DFT (PBE) gives MnHfSr₂O₆ (space group P4/mmm) (-2% uniaxial deformation along [001]) (remark: not the ground state) a magnetic moment of 0.30 μB/atom.

DFT (PBEsol) gives Fe2CoPd (space group P4/mmm) (on the lattice of Fe2CoNi) (remark: doubtful) a magnetic moment of 1.62 μB/atom.

DFT-LDA predicts that AgCo (space group P3m1) ((0001) biaxial strain, ε∥ = -1.5%, ε⊥ = 0) has a magnetic moment of 0.81 μB/atom.

DFT-LDA predicts that VCl3 (space group R-3) (at 4 GPa) has a magnetic moment of 0.50 μB/atom.

r2SCAN meta-GGA gives L10 FeNi (space group P4/mmm) (biaxial ε∥ = -0.5%, (001) plane) a magnetic moment of 1.75 μB/atom. In the lab, unstrained Fe0.5Ni0.5 (alloy, Fm-3m) shows a saturation moment per atom of 1.69 μB (experimental value quoted from Swartzendruber et al.).

MS2 gives Pd₆FeMn (space group P4/mmm) a magnetic moment of 1.18 μB/atom.

PBE+U gives Al₁₄GdCa₁₂ (space group C2/m) a magnetic moment of 0.28 μB/atom.

optB86b-vdW gives PdAuMn₂ (space group Pmmm) a magnetic moment of 0.00 μB/atom.